Simulation summary

Within G0W0 with spin-orbit coupling, barium tritelluride (BaTe$_{3}$) (space group P$\bar{4}$2$_{1}$m) is found to have a computed band gap of 1.62 eV.

Within DFT-r2SCAN, RbPt$_{4}$Sn$_{12}$ (space group Im$\bar{3}$) is found to have a shear modulus of 13 GPa and a Young's modulus of 37 GPa.

Within DFT-r2SCAN, CaLu2O4 (space group Pnma) is found to have a density of 8.20 g/cm³, an energy above competing phases of 32 meV/atom and a cohesive energy of 6.80 eV/atom. When it is measured, the density is 8.09 g/cm³ (CaFe2O4 type, single crystal, X-ray diffraction).

Ge$_{2}$SiAs$_{3}$ (20$\bar{1}$) (space group C2/m) was studied in r2SCAN+D4, where its surface energy equals 0.13 J/m².

Within DFT-r2SCAN, ilmenite-type cadmium metagermanate is found to have a lattice thermal conductivity in r2SCAN with dispersion forces at 300 K in the best direction of 9.58 W/(m K).

Within DFT-r2SCAN, Mg$_{2}$ZnS$_{3}$ (space group Cc) is found to have a formation energy of -1.42 eV per atom.

Within DFT-HSE06, SrGa$_{4}$O$_{7}$ (space group C2/c) is found to have a volume of 14.3 Å³ per atom. In the lab, it shows a volume of 14.11 Å³/atom (diffraction).

Within r2SCAN+rVV10, β-gallium(III) selenide (space group Cc) is found to have a lattice thermal conductivity in its best direction at 300 K by the Boltzmann equation in r2SCAN of 6.34 W/(m K).

Sc$_{2}$CuGa$_{8}$ (113) (space group P4/mmm) was studied in DFT-r2SCAN, where its work function equals 4.32 eV.

sulvanite-type copper tantalum selenide (311) was studied in DFT-r2SCAN (remark: may be polar), where its surface energy equals 0.63 J/m².

Within DFT-r2SCAN, the (010) surface of PdSnAs (space group P21/c) is found to have a surface energy of 0.93 J/m².

Cu2In2SiS6 (space group C2) (temperature: 600, bands: hse06, carriers: holes, doping: 19) was studied in derived from AMSET without the carriers' screening of phonons (r2SCAN's bands fitted to HSE06's, with spin-orbit coupling), and from the phonons' Boltzmann equation (r2SCAN), where its peak figure of merit with holes at 600 K for the lattice scaled from 300 K equals 0.176.